Formula, Symmetry, Case, Theory, Remark, Result, measured
A15 Nb3Si, "Pm-3n, #223", -, PET-OMat-S (machine-learned potential), -, longitudinal speed of sound in a polycrystal 5.758 km/s; transverse speed of sound in a polycrystal 2.773 km/s; elastic Debye temperature 362.0 K, Debye temperature 310 K (A15)
W2Se3Te, C2/m, -, DFT-LDA, -, calculated smallest direct gap 1.057 eV, -
zinc-blende AlN, -, "Se substituting for N, 1/16 substitution", r2SCAN meta-GGA, -, lattice constant a 4.441 Å; mean distance from the doped site to its 4 nearest neighbours 2.323 Å; change in volume per atom 5.151 %, -
ordered GaSe0.25S0.75, "P3m1, #156", "Br substituting for Se, -2.4% biaxial strain in the (0001) plane, 1/4 doping", PBE+D3(BJ), doubtful, substitution energy 0.78 eV, -
TiTaSi4, "P21/m, #11", -, DFT (PBEsol), -, lattice constant a 7.027 Å; lattice constant b 3.575 Å; lattice constant c 7.057 Å; β of the conventional cell 104.6 °, -
Ac2O2BrCl, "P4mm, #99", "S substituting for Cl, 1/4 substitution", r2SCAN meta-GGA, doubtful, largest spin moment on one atom 0.698 μB, -
FeCo2(0001), "P-3m1, #164", film 18.5 angstroms in thickness, DFT-LDA, -, magnetic moment 1.94 μB/atom, -
PdNiBiSb(11-20), "P3m1, #156", film 4.1 angstroms in thickness, DFT (PBE), -, surface energy 0.52 J/m2, -
Mn2ZnAl(110), "P4/mmm, #123", film 3.9 angstroms in thickness, DFT (PBEsol), -, magnetic moment 1.76 μB/atom, -
cuprite Cu2O(111), -, film 4.9 angstroms in thickness, DFT (PBE), -, ionization potential 5.17 eV, "ionisation energy 5.78 eV ((111) face, 90 K, 6 eV laser photoemission)"
VN(11-20), "P63mc, #186", film 7.4 angstroms in thickness, DFT (PBEsol), -, surface energy 1.73 J/m2, -
Ni3Ga, -, "(111) film, about 8 Å thick", RPBE, -, magnetic moment 0.21 μB/atom, -
IrCoGeSi, "P21, #4", -, PET-OMat-S (machine-learned potential), -, shear modulus (Hill average) 54.27 GPa; Young's modulus (Hill average) 144.3 GPa; Poisson's ratio (Hill average) 0.329; longitudinal speed of sound in a polycrystal 4.412 km/s; transverse speed of sound in a polycrystal 2.225 km/s; elastic Debye temperature 313.3 K, -
LaSiGeNbO8, I-4m2, -, DFT-LDA, -, density 5.367 g/cm³; mean distance to the nearest neighbour 1.773 Å; lattice constant a 6.860 Å; lattice constant c 6.056 Å; mean distance from Si to its 4 nearest neighbours 1.622 Å; mean distance from Ge to its 4 nearest neighbours 1.759 Å, -
WSeTe, "R3m, #160", "2D slab, 3 ML", PBE+D3(BJ), doubtful, ionization potential 5.24 eV, -
tetragonal scheelite BiVO4, -, "Mg substituting for Bi, 1/4 substitution", DFT (PBEsol), -, calculated widest gap near the Fermi level 1.952 eV; calculated gap between filled and empty levels 0.000 eV, -